Q: What does PBE0 give for farringtonite Mg3P2O8?
A: The calculated minimum direct band gap is 7.698 eV.

Q: What does DFT-PBEsol give for HfZr3O8 (P-42m)?
A: The mean atomic volume is 11.0 Å^3/atom.

Task: estimate the GFN1-xTB (tight binding) result for an atomically thin sheet of TiSSe (uniaxially strained in-plane by +3%, normal to a shortest lattice vector, remaining dimensions unchanged).
Answer: E_strain 3.938 meV atom⁻¹ and uniaxial stress as force per unit width (positive for tension) 1.204 N/m

Task: estimate the DFT-PBEsol result for Mo7RuN8 (P-3m1) (biaxially strained by -0.5% in the (0001) plane).
Answer: a-axis length 2.817 Å, lattice constant c 22.59 Å, theoretical density 9.467 g/cc, ⟨dNN⟩ 2.132 Å, shortest Ru nearest-neighbour distance 2.201 Å and maximum first-shell Ru–neighbour separation r_max 2.201 Å

Q: What does SCAN give for TiSiO4 (P2/c) (under 8 GPa) (remark: doubtful)?
A: The conduction-band effective mass is 2.31 m0.

Task: estimate the r2SCAN+D3(BJ) result for Lu (P63/mmc).
Answer: mean atomic volume 28.4 Å^3/atom
In experiments on it, the volume is 29.50 Å³/atom (diffraction).

Q: What does PBEsol+D3(BJ) give for AlBNP (P-6m2) (remark: doubtful: the gap is so narrow that the bands may be crossed or inverted)?
A: The calculated electronic band gap is 0.14 eV.

Q: What does HSE06@PBE give for ZnGaPS (R3m) (-1.5% biaxial strain in the (0001) plane, other dimensions held)?
A: The calculated electronic band gap is 2.61 eV.